When trigonal Ge2V2Te5 (P-3m1) is calculated with DFT (LDA), the density of states N(E) averaged over approximately E_F ± 0.2 eV is 0.915 states/eV per atom, the spin polarization P close to the Fermi level is 95.69 % and the maximum site-projected spin moment is 2.012 Bohr magnetons.
When SnSiGe8C2 (Cm) (+1.6% biaxial strain in the (010) plane) is calculated with PET-MAD-S 1.6 (machine-learned potential), the E(ε) − E(0) is 5.564 meV per atom and the ⟨σ_∥⟩ (tension positive) is 2.773 GPa.
When trigonal hafnium molybdenum rhenium sulfide (HfMo2ReS8) (P3m1) (under uniaxial strain of -4.5% in the [0001] direction) is calculated with MS2, the density of states N(E) averaged over approximately E_F ± 0.4 eV is 0.267 states/eV per atom, the spin polarization P close to the Fermi level is 8.89 % and the maximum site-projected spin moment is 0.178 Bohr magnetons.
When ZrNb5N6 (R32) (at 6 GPa) is calculated with DFT-PBEsol, the change in cell volume is -1.755 %.
When L12 PbPt3 (Pm-3m) (lattice parameters set to Pt3Sn values) is calculated with DFT-PBEsol, the K_0 is 263 GPa.
We ran DFT (r2SCAN) on tetragonal TaO2 (tantalum(IV) oxide) (I41/amd) (at 6 gigapascals) (remark: doubtful: it includes the strain energy of another functional's geometry) and found that its H − H_rutile is 29.69 meV per atom.
When Ga5AlAsSb5 (Cm) is calculated with RPBE, the average volume per atom is 30.4 Å³/atom.
Experimentally, Si (Fd-3m) has a shear modulus of 64.5 GPa, a Young's modulus of 160 GPa (diamond), a C11 of 166 GPa (cubic, single crystal, 298 K), a C12 of 65.2 GPa (single crystal, 300 K), a C44 of 79.6 GPa (cubic, single crystal, 298 K) and a Poisson's ratio of 0.22 (polycrystal, polysilicon). When Si (elemental silicon) is calculated with GFN1-xTB (tight binding), the shear modulus (VRH average) is 47.02 GPa, the Hill Young's modulus E_H is 118.9 GPa, the c11 is 129.3 GPa, the c12 is 61.37 GPa, the c44 is 58.44 GPa and the Hill-averaged Poisson ratio is 0.264.
When RhCo (P-3m1) is calculated with DFT-PBEsol, the density of states N(E) averaged over approximately E_F ± 0.2 eV is 1.366 states/eV per atom, the spin polarization P close to the Fermi level is -20.79 % and the maximum site-projected spin moment is 1.815 Bohr magnetons.
We ran BLYP on L21 Mn2VSi and found that its ΔE_f is -0.36 eV per atom.
Experimentally, SiC (3C (zinc blende), F-43m) at ambient pressure has a highest zone-centre phonon of 797.5 cm⁻¹ (292 K, FTIR reflectance). We ran r2SCAN+rVV10 on hexagonal SiC (carborundum) (P63/mmc) (at 4 gigapascals) (remark: without LO-TO splitting) and found that its highest Γ-point phonon frequency is 1049 cm⁻¹.
When ABW-type FeCsSiO4 is calculated with PBE+U, the lattice constant a is 9.342 angstrom, the unit-cell parameter b is 9.731 angstrom and the cell parameter along the c axis is 5.595 angstrom.
As measured, NiCl2 (trigonal, R-3m) has a formation enthalpy of -305 kJ/mol (298 K). When NiCl2 (P-3m1) is calculated with DFT (r2SCAN) (remark: doubtful: it includes the strain energy of another functional's geometry), the ΔE_f is -1.05 eV per atom.
We ran GW (G₀W₀@PBE) on tetragonal AlGa2As2P (I-4m2) and found that its calculated bandgap is 1.90 eV.
When orthorhombic platinum nickel silicide (PtNi3Si8) (Cmmm) is calculated with DFT (r2SCAN), the density of states N(E) averaged over approximately E_F ± 0.4 eV is 0.272 states/eV per atom.
We ran HSE06@PBE on a 2D slab of Mo3WSSe7 (under an in-plane biaxial strain of +2%) and found that its calculated bandgap is 1.77 eV.
We ran DFT-PBE on Pt2Pd2GeSi3 (Pm) (-1.5% uniaxial strain along [010]) and found that its density of states N(E) averaged over approximately E_F ± 0.2 eV is 0.281 states/eV per atom.
We ran DFT-PBE on InAlO3 (R-3c) (remark: without LO-TO splitting) and found that its highest Γ-point phonon frequency is 680 cm⁻¹.
We ran PBE+D3(BJ) on hexagonal ordered WS1.5Se0.5 (P-6m2) (ordering with P-6m2 symmetry, 15% of pairs unlike) and found that its configurational energy (P3m1 ordering taken as zero) is 1.968 meV per atom.
When orthorhombic platinum nickel germanide (PtNiGe2) (Pmn21) (-0.5% isotropic strain within the (001) plane) is calculated with WC, the average volume per atom is 14.9 Å³/atom.
We ran optB88-vdW on monoclinic scandium tantalum chloride (ScTaCl8) (P2) (+1% isotropic strain within the (001) plane) and found that its E(ε) − E(0) is 0.712 meV per atom and its ⟨σ_∥⟩ (tension positive) is 0.411 GPa.
When orthorhombic hafnium niobium silicide (HfNbSi2) (Cmmm) is calculated with DFT-PBE, the ΔE_f is -0.38 eV per atom.
We ran revPBE on cubic platinum titanium silicide (PtTiSi) (F-43m) (remark: doubtful) and found that its density of states N(E) averaged over approximately E_F ± 0.2 eV is 0.959 states/eV per atom.
We ran DFT-PBE on orthorhombic potassium zinc oxide (K2ZnO2) (Immm) and found that its CBM effective mass is 0.39 m₀.